DFT results

With GGA-PBE, we obtain for a (101) slab of ThCr2Si2-type BaRu2As2 (11.9 Å thick film) a surface formation energy of 1.19 J m⁻². With GGA-PBEsol, we obtain for a (001) slab of CuP2 (P21/c, no. 14) (6.8 Å thick film) a mean nearest-neighbor separation of 2.199 Å, an extent of the slab's atomic coordinates along the surface normal of 5.774 Å and a shortest interatomic contact of 2.158 Å. With PW91, we obtain for a (010) slab of sinoite (Si2N2O) (11.0 Å thick film) an EA of 3.46 eV. With PBE0@PBE, we obtain for a (10-10) slab of wurtzite ZnTe (P63mc, no. 186) (3.7 Å thick film) an EA of 2.46 eV. In experiments on ZnTe (F-43m), the electron affinity is 3.5 eV (300 K). With rev-vdW-DF2, we obtain for a sheet of ReSSe (P-1, no. 2) (2-layer slab) an ionisation energy of 5.43 eV. Calculations on C49 TiSi2 (Cmcm) with PW91 (remark: doubtful: it includes the strain energy of another functional's geometry) yield a ΔEf of -0.53 eV atom⁻¹. Experiment gives TiSi2 (Fddd) a formation enthalpy of -170.9 kJ/mol, or -0.5904 eV/atom (powder, high-temperature calorimetry). Calculations on ordered Si0.5Ge0.5O2 (P63mc, no. 186) with rSCAN (remark: doubtful: it includes the strain energy of another functional's geometry) yield a ΔEf of -2.32 eV atom⁻¹. With r²SCAN+rVV10, we obtain for a (11-20) slab of ordered Ga0.5Al0.5Sb (P3m1, no. 156) (11.0 Å thick film) a calculated energy gap of 1.15 eV. Calculations on a (10-10) slab of 6H-ZnS (7.8 Å thick film) with r²SCAN+D3(BJ)-ATM (remark: doubtful: it includes the strain energy of another functional's geometry) yield a surface formation energy of 0.98 J m⁻². Calculations on a (11-20) slab of TlIn2P3 (P3m1, no. 156) (6.3 Å thick film) with GGA-PBE yield an ionisation energy of 5.06 eV. With PW91, we obtain for EuSe (Fm-3m, no. 225) a calculated energy gap of 0.00 eV. In experiments on EuSe (Fm-3m), the optical gap is 1.85 eV (NaCl structure, 300 K, absorption edge, optical absorption). Calculations on Bi3SbTe6 (Cm, no. 8) with PBEsol+D3(BJ) (remark: doubtful: it includes the strain energy of another functional's geometry) yield a ΔEf of -0.17 eV atom⁻¹.